Q: What does DFT-PBE give for V3PN (Cmcm, #63)?
A: The magnetization M is 0.00 Bohr magnetons per atom.

Q: What does r2SCAN+rVV10 give for SrVHO2 (P4/mmm)?
A: The largest local moment is 1.25 μ_B, the μ_0M_s is 0.00 T and the min(E_non-FM) − E_FM is -154 meV per magnetic atom.
Experiment gives it an ordered moment of 1.56 μB (for V).

Task: estimate the DFT-PBE result for PrNiGe (P63/mmc).
Answer: modulus of elasticity in shear 31.2 GPa and E 84 GPa

Q: What does PET-OMat corrected by r2SCAN, by classical dynamics at 300 K give for LaPrN2 (P3m1, #156) (temperature: 1200)?
A: The linear thermal expansion coefficient at 300 K from molecular dynamics with a DFT-corrected potential is 1.4 10⁻⁶/K.

Task: estimate the r2SCANh result for beta-tin Ge (I41/amd).
Answer: theoretical band-gap energy 0.00 eV

Task: estimate the DFT-r2SCAN result for RuReO6 (R-3).
Answer: B_0 44 GPa

Task: estimate the r2SCAN+U result for V2O3 (P-1, #2).
Answer: ρ_calc 3.55 g cm⁻³
When V2O3 (corundum, R-3c) is measured, the density is 4.87 g/cm³ (given as specific gravity).

Q: What does DFT-PBE give for EuPb (P4/mmm)?
A: The ρ_calc is 9.39 g cm⁻³, the crystal binding energy relative to isolated atoms is 3.01 eV/atom and the D(E_F) is 0.61 per eV per atom.

Q: What does DFT-r2SCAN give for CaAu2Ge2 (I4/mmm, #139)?
A: The mean atomic volume is 20.4 Å3/atom.
In the lab, CaAu2Ge2 (I4/mmm) shows a volume of 20.08 Å³/atom (diffraction).

Task: estimate the r2SCAN+U result for KCrSn2O6 (P2/m, #10).
Answer: largest local moment 2.46 μ_B, μ_0M_s 0.00 T and min(E_non-FM) − E_FM -2.2 meV per magnetic atom

Task: estimate the r2SCAN+D4 result for SbOF3 (P-1, #2).
Answer: mean atomic volume 13.9 Å3/atom

Q: What does r2SCAN+rVV10 give for Na2Mn5As4 (I-42m, #121)?
A: The theoretical band-gap energy is 0.69 eV.

Task: estimate the DFT-r2SCAN result for L12 LaPd3 (Pm-3m).
Answer: mean atomic volume 18.5 Å3/atom
Experimentally, LaPd3 (Pm-3m) has a volume of 18.98 Å³/atom (diffraction).

Task: estimate the DFT-PBE result for Mo5Si2P (I4/mcm, #140).
Answer: mean atomic volume 14.2 Å3/atom

Task: estimate the DFT-r2SCAN result for Ta3B8 (Cmmm, #65).
Answer: theoretical band-gap energy 0.00 eV

Task: estimate the DFT-r2SCAN result for LiYbAs (P6_3/mmc, #194).
Answer: ρ_calc 7.16 g cm⁻³, formation energy ΔE_cp relative to the most competing phases 33 meV per atom, crystal binding energy relative to isolated atoms 3.33 eV/atom and D(E_F) 0.25 per eV per atom

Task: estimate the PET-OMat, harmonic, on a structure that the potential relaxed and DFT didn't result for scheelite-type SrMoO4 (I4_1/a, #88) (element: Mo).
Answer: frequency of the softest zone-centre optic mode with a machine-learning interatomic potential (negative when imaginary) 93 cm⁻¹, MLIP highest zone-center phonon frequency without the non-analytical correction 818 cm⁻¹, lowest cell-doubling zone-boundary phonon frequency (MLIP, imaginary modes shown as negative) 60 cm⁻¹, frequency of the most unstable phonon mode with a machine-learned interatomic potential (negative, or 0 if all modes are stable) 0 cm⁻¹, maximum phonon frequency (machine-learning potential) 848 cm⁻¹ and ⟨ω_ph⟩ (ML potential) 331 cm⁻¹
Measurements on it find a highest zone-centre phonon of 887 cm⁻¹ (powder, Raman).

Q: What does DFT-r2SCAN give for maricite NaNiPO4 (Pnma, #62) (element: Na)?
A: The energy relative to competing phases after complete removal of sodium is 54 meV per atom.

Task: estimate the r2SCAN+rVV10 result for Bi25O24Cl27 (Cm, #8).
Answer: mean atomic volume 23.5 Å3/atom

Q: What does r2SCAN+U give for Cs4Co3FeO8 (Cm)?
A: The mean atomic volume is 19.4 Å3/atom.

Q: What does G0W0 with the Bethe-Salpeter equation (from r2SCAN) give for cubic Rb2S (remark: estimated for the indirect exciton, with the direct one at 3.61 eV)?
A: The theoretical G0W0+BSE optical gap is 3.24 eV.

Task: estimate the DFT-r2SCAN result for Ba2ZnBi2 (Ibam, #72).
Answer: ρ_calc 6.62 g cm⁻³, formation energy ΔE_cp relative to the most competing phases -49 meV per atom and crystal binding energy relative to isolated atoms 2.96 eV/atom

Task: estimate the DFT-r2SCAN result for Lu2MgPtO6 (P2_1/c, #14).
Answer: magnetization M 0.00 Bohr magnetons per atom

Task: estimate the r2SCAN+U result for CrP2O6 (C2, #5).
Answer: ρ_calc 2.33 g cm⁻³ and formation energy ΔE_cp relative to the most competing phases 90 meV per atom